DFT results

With r2SCAN, from the elastic constants, we obtain for FeAs2 [Pnnm] a longitudinal sound speed of a polycrystal of 6.49 km/s, a shear sound speed of a polycrystal of 4.09 km/s and a Debye temperature from the elastic constants of 539 K. Experimentally, it has a Debye temperature of 510 K (single crystal, calorimetric, specific heat).